In the lab, In2Au (Fm-3m) shows a volume of 22.91 Å³/atom (diffraction). With PBEsol, we obtain for In2Au [Fm-3m] a volume per atom of 23.2 Å³/atom. Calculations on B2 cobalt aluminide with PBEsol yield a volume per atom of 11.2 Å³/atom. In experiments on unstrained NbB (Cmcm), the volume is 11.39 Å³/atom (diffraction). Calculations on CrB-type NbB [Cmcm] (+1% uniaxial strain along [010]) with SevenNet-0 (machine-learned potential) yield a volume per atom of 11.6 Å³/atom. Measurements on unstrained BaSe (Fm-3m) find a volume of 35.94 Å³/atom (diffraction). With PBEsol, we obtain for rock-salt barium selenide [Fm-3m] (biaxial ε_∥ = +1.5%, (001) plane) a volume per atom of 36.2 Å³/atom. When AlAs (F-43m) is measured, the volume is 22.67 Å³/atom (diffraction). With PBEsol, we obtain for zinc-blende aluminum arsenide a volume per atom of 22.9 Å³/atom. As measured, CdS (F-43m) has a volume of 24.81 Å³/atom (diffraction). Calculations on cadmium sulphide (CdS) [Cmc21] with Stillinger-Weber (force field) yield a volume per atom of 24.8 Å³/atom. With PBEsol, we obtain for Mg4NaK3Sb4 [I4mm] a volume per atom of 30.4 Å³/atom. Experiment gives Mg2SrSb2 (P-3m1) a volume of 29.96 Å³/atom (diffraction). Calculations on Mg2SrSb2 [C2/m] with AM05 yield a volume per atom of 30.1 Å³/atom. In experiments on unstrained HfN (Fm-3m), the volume is 11.53 Å³/atom (diffraction). With r2SCAN, we obtain for rock-salt hafnium mononitride (biaxial ε_∥ = -2.4%, (110) plane) a volume per atom of 11.2 Å³/atom. Experiment gives LiAlSi (F-43m) at ambient pressure a volume of 17.38 Å³/atom (diffraction). With r2SCAN, we obtain for LiAlSi [F-43m] (at 10 GPa) a volume per atom of 15.3 Å³/atom. Calculations on InTiN2 [P4/mmm] with PBEsol yield a volume per atom of 11.1 Å³/atom. Experimentally, InN (P63mc) has a volume of 15.39 Å³/atom (diffraction). Calculations on wurtzite indium(III) nitride with PET-OMAD-S (machine-learned potential) yield a volume per atom of 15.5 Å³/atom. Measurements on unstrained ScB2 (P6/mmm) find a volume of 10.08 Å³/atom (diffraction). Calculations on AlB2-type ScB2 [P6/mmm] (-0.8% biaxial strain in the (10-10) plane) with PBE yield a volume per atom of 9.9 Å³/atom. With LDA, we obtain for Sr2TeO [P4/mmm] a volume per atom of 27.2 Å³/atom. With PBE, we obtain for L12 ScAl3 [Pm-3m] (+2.4% biaxial strain in the (111) plane) a volume per atom of 17.9 Å³/atom. As measured, Ag (Fm-3m) has a volume of 17.06 Å³/atom (diffraction). With PBE, we obtain for elemental silver (Ag) [Fm-3m] a volume per atom of 17.8 Å³/atom.